CrMnPGe (space group Cm), -3% strain along the [100] axis, no transverse cell relaxation / DFT (PBEsol) (remark: doubtful) / magnetic moment: 0.00 μB per atom
ordered W$_{0.5}$Mo$_{0.5}$B$_2$ (space group R$\bar{3}$m), +1.5% biaxial (10$\bar{1}$0) strain at constant perpendicular cell length / DFT (LDA) / density of states within about 0.4 eV of the Fermi level: 0.295 states/eV per atom
NbW$_2$Mo (space group P2/m), (001) biaxial strain, ε = -1% / DFT (r2SCAN) / longest distance from Mo to its first shell of neighbours: 2.780 Å / strain normal to the (001) plane: 0.959 %
ordered Hf$_{0.5}$Zr$_{0.5}$N (space group P$\bar{6}$m2), (0001) biaxial strain, ε = +0.8% / DFT (LDA) / volume: 11.5 Å³ per atom
double perovskite Ba$_2$MgWO$_6$, (001) biaxial strain, ε = +0.8% / optB88-vdW / volume: 13.7 Å³ per atom; vs lab value: unstrained Ba2MgWO6 (Fm-3m): volume = 13.32 Å³/atom (diffraction)
ordered HgSe$_{0.5}$Te$_{0.5}$ (space group P3m1) / PET-MAD-S 1.6 (machine-learned potential) / formation energy: -0.22 eV per atom
HfZrN (space group Cmmm), +2% uniaxial strain along [010] / r²SCAN+SOC / volume: 15.9 Å³ per atom
FePI (space group Pmn21), +2% uniaxial strain along [010], other dimensions held / DFT (r2SCAN) / energy relative to the unstrained cell: 2.324 meV/atom / uniaxial stress, positive in tension: 2.033 GPa
CrSi (space group P213), +2% biaxial strain in the (001) plane / DFT (PBE) / density of states within about 0.2 eV of the Fermi level: 1.119 states/eV per atom
TaNbC2 (space group Cm), +1% uniaxial strain along [001], other dimensions held / PET-OMat-S (machine-learned potential) / energy relative to the unstrained cell: 1.781 meV/atom / uniaxial stress, positive in tension: 4.947 GPa
La$_2$O$_2$Se (space group P$\bar{3}$m1), (0001) biaxial strain, ε = -3% / DFT (PBEsol) / energy relative to the unstrained cell: 22.80 meV/atom / mean in-plane stress, positive in tension: -6.263 GPa
ordered Ge$_{0.2}$Si$_{0.8}$ (space group R3m), (0001) biaxial strain, ε = -0.75% / DFT (PBE) / electron effective mass: 0.26 electron masses
A15 Mo$_3$Pt (space group Pm$\bar{3}$n), (111) biaxial strain, ε = -1% / DFT (PBE) / volume: 15.6 Å³ per atom; vs lab value: unstrained Mo3Pt (Pm-3n): volume = 15.50 Å³/atom (diffraction)
TiNbSi$_4$ (space group Pmma), (001) biaxial strain, ε = -1.5% / DFT (r2SCAN) / density of states within about 0.4 eV of the Fermi level: 0.325 states/eV per atom / energy relative to the unstrained cell: 8.437 meV/atom / mean in-plane stress, positive in tension: -6.131 GPa
As2SeTe2 (space group C2/m) / r²SCAN+D3(BJ) (remark: doubtful: it includes the strain energy of another functional's geometry) / formation energy: 0.03 eV per atom
Mn$_2$Fe$_3$Pt$_4$Ni$_3$ (space group Amm2), ε_[001] = -1.5%, uniaxial / DFT (PBE) / lattice constant a: 3.737 Å / lattice constant b: 16.13 Å / lattice constant c: 5.290 Å / density: 12.85 g/cm³ / mean distance to the nearest neighbour: 2.623 Å / shortest distance from Pt to its first shell of neighbours: 2.633 Å
ordered CdS$_{0.5}$Te$_{0.5}$ (space group P3m1) / PET-OMAD-S (machine-learned potential) / elastic constant C44: 8.66 GPa / Poisson's ratio (Hill average): 0.384 / longitudinal speed of sound in a polycrystal: 3.407 km/s / transverse speed of sound in a polycrystal: 1.481 km/s / elastic Debye temperature: 161.6 K
4H-GaSe, ε_[11$\bar{2}$0] = -0.5%, uniaxial / DFT (r2SCAN) (remark: doubtful) / electron effective mass: 0.14 electron masses; vs lab value: unstrained GaSe (hexagonal, P63/mmc): electron mass = 1.6 m_e (along c)
ScCr$_2$ (space group P6$_3$/mmc) / BLYP (remark: doubtful: it includes the strain energy of another functional's geometry) / formation energy: 0.11 eV per atom
InGaSSe (space group P3m1) / PBE+D3(BJ) / volume: 25.2 Å³ per atom
SnSc2Te4, sheet / hybrid DFT (HSE06) / ionization energy: 5.23 eV
Sc2Al (space group P63/mmc) / DFT (PBE) / volume: 21.3 Å³ per atom
LuGaPAs (space group Pmm2) / DFT (PBEsol) / volume: 25.5 Å³ per atom
FeRh$_2$Ni (space group P$\bar{6}$m2) / DFT (PBEsol) (remark: doubtful) / density: 11.08 g/cm³ / mean distance to the nearest neighbour: 2.509 Å / lattice constant a: 2.615 Å / lattice constant c: 8.107 Å / mean distance from the Rh site to its 12 nearest neighbours: 2.571 Å